First-principles data

crystal	space group	case	theory	remark	result	measured
Ga1 Hf2 Zn3	Pmm2	tin-for-zinc substitution (next to 2 Ga and 1 Zn), 1-in-18 replacement	DFT (PBEsol)	-	density of states within about 0.4 eV of the Fermi level 0.409 states/eV per atom	-
TaW4S9Te	R3m	neutral S vacancy (site 6 of 9), 45-atom cell	HSE06 hybrid DFT	-	density of states within about 0.4 eV of the Fermi level 0.062 states/eV per atom	-
Ag2 Mg1 Pt5	I4/mmm	(100) surface plane, 5.9 Å thick layer	r2SCAN meta-GGA	-	mean distance to the nearest neighbour 2.723 Å; distance between the film's outermost nuclei 4.208 Å; shortest distance between two atoms 2.645 Å	-
Ba2SrAu3Zn6Ga3	Fmm2	-	HISS	-	density of states within about 0.4 eV of the Fermi level 0.387 states/eV per atom	-
B4 Cl1 F19 Ni4	C2	-	rVV10	not the ground state	theoretical gap between filled and empty levels 0.800 eV	-
Ni9 Sb1 Ti2	P4/mmm	-	DFT-LDA	-	density of states within about 0.4 eV of the Fermi level 0.492 states/eV per atom	-
Ca2 Hf1 O6 Pb1	P2<sub>1</sub>/c	(010) surface plane, 5.8 Å thick layer	HISS	doubtful: it includes the strain energy of another functional's geometry	surface energy 1.22 J/m²	-
ordered Cd<sub>0.25</sub>Hg<sub>0.75</sub>Se<sub>0.75</sub>S<sub>0.25</sub>	R3m	-	Stillinger-Weber (force field)	-	bulk modulus 55 GPa	-
Ba2 O6 Sb1 Tb1	Fm-3m	(110) surface plane, 6.0 Å thick layer	MACE-MPA-0 (machine-learned potential)	-	surface energy 1.34 J/m²	-
As1 Ga5 N2 P2	Imm2	(100) surface plane, 3.6 Å thick layer	DFT (PBEsol)	-	electron affinity 4.15 eV	-
Al3 Co1 Ni2 Zr3	-	slab model of the (10-10) surface, around 12 Å in thickness, indices relative to the ordered structure's axes, outermost Ni exchanged for Pd	HSE06 hybrid DFT	-	density of states within about 0.2 eV of the Fermi level 0.516 states/eV per atom	-
Ca2 Sr1 Zn2	C2/m	barium-for-strontium substitution, 1-in-5 replacement	r2SCAN+SOC	doubtful: it includes the strain energy of another functional's geometry	substitution energy 0.07 eV	-
Eu1 Ge1 Pt1	P2<sub>1</sub>3	(001) surface plane, 12.9 Å thick layer	HISS	-	theoretical band gap 0.00 eV	bulk Eu1 Ge1 Pt1 (P213): band gap = 0 eV (metallic, no gap)
Sr4Mg3	P6/mmm	neutral O interstitial, 42-atom cell	r2SCAN meta-GGA	-	largest shift of a host atom 0.202 Å	-
Rh3Zn2Al	Cmmm	(010) surface, 12.6 Å film	DFT (PBEsol)	-	work function 4.91 eV	-
Cl6 Cs2 Ti1 Tl1	R-3	-	r2SCAN meta-GGA	doubtful	lattice constant a 7.850 Å; lattice constant c 18.30 Å	-